{"formula": "InGaAlSb3", "sg": "P3m1", "xc": "r²SCAN", "Θ_D (elastic) [K]": 250.1}
{"formula": "paraelectric LiTaO3", "case": "P = 12 GPa", "xc": "r²SCAN", "calculated direct gap E_g,dir [eV]": 3.980, "observed": "LiTaO3 (R3c) at ambient pressure: smallest direct gap 4.9 eV (298 K)"}
{"formula": "RbBiF4", "sg": "No. 166", "xc": "LDA", "average volume per atom [A^3/atom]": 17.2}
{"formula": "half-Heusler NbCoSb", "case": "+1.6% (001) biaxial strain", "xc": "GGA-PBEsol", "lowest q = 0 optical phonon frequency ν_opt (minus sign if imaginary) [cm-1]": 180.9}
{"formula": "Cd5ZnS6", "sg": "R3", "case": "-3% biaxial strain in the (0001) plane, other dimensions held", "xc": "Stillinger-Weber (force field)", "energy relative to the unstrained structure [meV/atom]": 21.64, "average of the two in-plane principal stresses (tension taken as positive) [GPa]": -5.145}
{"formula": "GeSi2N4", "sg": "Cc", "case": "+1% uniaxial strain along [010]", "xc": "HSE06@PBE", "calculated E_gap [eV]": 4.61}
{"formula": "HfMoN2", "sg": "No. 164", "case": "+1.6% (10-10) biaxial strain", "xc": "PET-OMat-S (machine-learned potential)", "energy relative to the unstrained structure [meV/atom]": 10.24, "average of the two in-plane principal stresses (tension taken as positive) [GPa]": 8.981}
{"formula": "WMoSe4", "sg": "No. 187", "xc": "HSE06@PBE", "calculated direct gap E_g,dir [eV]": 1.787, "observed": "WMoSe4 (alloy, P63/mmc): smallest direct gap 1.56 eV (optical absorption at room temperature)"}